GGA-PBEsol run on Fe2Pt2Al (C2/m) finished: magnetization M = 1.1 μB/atom
DFT-LDA run on anti-ThCr2Si2-type Gd2BiO2, uniaxial strain ∥ [001]: +1% finished: magnetization M = 2.8 μB/atom
r²SCAN run on A15 V3Al finished: magnetization M = 0.4 μB/atom
HSE run on Fe4AlGaB4 (C2/m) finished: magnetization M = 0.7 μB/atom
vdW-DF-cx+SOC run on W3Pt6CoCu2 (Cmmm) finished: magnetization M = 0.2 μB/atom
GGA-PBEsol run on Cr3Co4Zn (R-3m) finished: magnetization M = 1.0 μB/atom
HSE03 run on Mn3FeAl4 (P4/mmm), +3% biaxial strain in the (110) plane (remark: doubtful: it relaxed to a cell whose proportions differ from the given one's by over 8%) finished: magnetization M = 1.7 μB/atom
BLYP run on YMn2O6 (P-31m) finished: magnetization M = 0.6 μB/atom
r2SCAN+rVV10 run on NiRe2O8 (P-3m1), under biaxial strain of +3% in the (0001) plane finished: magnetization M = 0.2 μB/atom
GGA-PBEsol run on AgMn2GaTe4 (I-42m) (remark: not the ground state) finished: magnetization M = 1.2 μB/atom
WC run on Ta2CrMn3 (R-3m) finished: magnetization M = 0.5 μB/atom
rVV10+SOC run on CoV2S6 (C2/m) finished: magnetization M = 0.1 μB/atom
PBEsol+SOC run on NbVRh2Pt2Zn2 (C222) finished: magnetization M = 0.1 μB/atom
r2SCAN+D3(BJ) run on WTi2S5Te (P3m1), on the lattice of WMo2S5Te finished: magnetization M = 0.1 μB/atom
optPBE-vdW run on MnIr5 (P2/m) finished: magnetization M = 0.3 μB/atom
LDA+U run on In2MnZnF6 (Fm-3m), under biaxial strain of +2% in the (110) plane finished: magnetization M = 0.5 μB/atom
PBEsol+SOC run on Au3Co2NiO6 (C2/m) (remark: not the ground state) finished: magnetization M = 0.1 μB/atom
r²SCAN run on MoTlOCl4 (C2), +0.75% biaxial strain in the (100) plane finished: magnetization M = 0.1 μB/atom
AM05+U run on GdCuOSe (P4/nmm) finished: magnetization M = 1.7 μB/atom
r2SCAN+rVV10 run on MnCo2Sn (Fm-3m), shear strain of +2.25% between the [110] and [001] directions finished: magnetization M = 1.3 μB/atom; vs measured: unstrained MnCo2Sn (L2_1 Heusler, Fm-3m): saturation moment per atom 1.25 μB (magnetic measurements)
GGA-PBEsol run on NiZn2Si (I-4m2), in the unit cell of NiCu2Si finished: magnetization M = 0.0 μB/atom
TM run on Ba2MnZn2As2O2 (I4/mmm), under biaxial strain of -0.5% in the (001) plane finished: magnetization M = 0.5 μB/atom
HSE run on NiRh5 (P-6m2) (remark: doubtful) finished: magnetization M = 1.2 μB/atom
GGA-PBEsol run on CrN (P-62m) finished: magnetization M = 0.2 μB/atom
vdW-DF run on MnGaGe (P4/nmm) finished: magnetization M = 0.8 μB/atom; vs measured: net moment 0.553 μB/atom (at 4.2 K, from the saturation magnetisation)
AM05 run on MnCoP4 (P2/m) finished: magnetization M = 0.1 μB/atom
HISS run on MnPd5 (P-62m), shear strain of +6.75% between the [1-100] and [11-20] directions (remark: not the ground state) finished: magnetization M = 1.0 μB/atom
HSE03 run on NbCo2Ti (Fm-3m) finished: magnetization M = 0.8 μB/atom
optB86b-vdW run on SrCoCu2O4 (P4/mmm) finished: magnetization M = 0.2 μB/atom
GGA-PBEsol run on CoAu3 (P4/mmm) (remark: not the ground state) finished: magnetization M = 0.5 μB/atom
DFT-LDA run on V2Pd5Rh (I4/mmm) finished: magnetization M = 0.2 μB/atom
HSE run on EuAg2Zn2 (I4/mmm), on the lattice of CaAg2Zn2 finished: magnetization M = 1.5 μB/atom